Pt10Au3Hg2B2 in P31m by DFT (LDA) => magnetic moment per atom 0.0 μB/atom
Ag3AlF6 in C2/m by DFT-r2SCAN => magnetic moment per atom 0.0 μB/atom
Ni5SbTe2 in I4/mmm by r²SCAN+rVV10 => magnetic moment per atom 0.0 μB/atom
Rb2Ba3Ag18 in R-3m by r²SCAN+rVV10 => magnetic moment per atom 0.0 μB/atom
Zr3Zn3N in Fd-3m by DFT-r2SCAN => magnetic moment per atom 0.0 μB/atom
Zr12Sn2TcSiO32 in C2 by DFT-r2SCAN (remark: the magnetic order is undecided) => magnetic moment per atom 0.1 μB/atom
Ga12O17 in P-1 by DFT-r2SCAN => magnetic moment per atom 0.0 μB/atom
Sr6O5S in C2/m by DFT-r2SCAN => magnetic moment per atom 0.0 μB/atom
K2MgGe in Cmcm by r²SCANh => magnetic moment per atom 0.0 μB/atom
Cs2Nb40Sb11Te4I2 in Imm2 by r²SCAN+rVV10 => magnetic moment per atom 0.0 μB/atom
KNaBaCu4O8 in Pmmn by r²SCAN+U => magnetic moment per atom 0.0 μB/atom
Hf2Zr7InC8Sb in P3m1 by DFT-r2SCAN => magnetic moment per atom 0.0 μB/atom
LiSi2BO6 in I-42d by DFT-r2SCAN => magnetic moment per atom 0.0 μB/atom
Sr4SiTeSe in I2_12_12_1 by r²SCANh => magnetic moment per atom 0.0 μB/atom
magnesium metagermanate (MgGeO3) in P-31c by DFT-r2SCAN => magnetic moment per atom 0.0 μB/atom
Ga15Al16Ge2As31 in R3m by r²SCANh => magnetic moment per atom 0.0 μB/atom
Ni4In2RhRuO12 in R3 by r²SCANh => magnetic moment per atom 0.1 μB/atom
Lu2Ru in I4/mmm by DFT-r2SCAN => magnetic moment per atom 0.0 μB/atom
FeCu in P4/nmm by DFT-r2SCAN => magnetic moment per atom 1.4 μB/atom [experiment: FeCu (alloy, Fm-3m): saturation moment per atom = 1.162 μB (0 K, saturation magnetization)]
rhombohedral indium monoselenide by DFT-r2SCAN => magnetic moment per atom 0.0 μB/atom
BaAl2Te4 in P4/nbm by r²SCAN+rVV10 => magnetic moment per atom 0.0 μB/atom
CaNd2Ga2O7 in Cmc2_1 by DFT-r2SCAN (remark: 4f moments left out) => magnetic moment per atom 0.0 μB/atom
GeW2Si3O14 in P2 by DFT-r2SCAN => magnetic moment per atom 0.0 μB/atom
La3ThNb8Al16 in P4/mmm by DFT-r2SCAN => magnetic moment per atom 0.0 μB/atom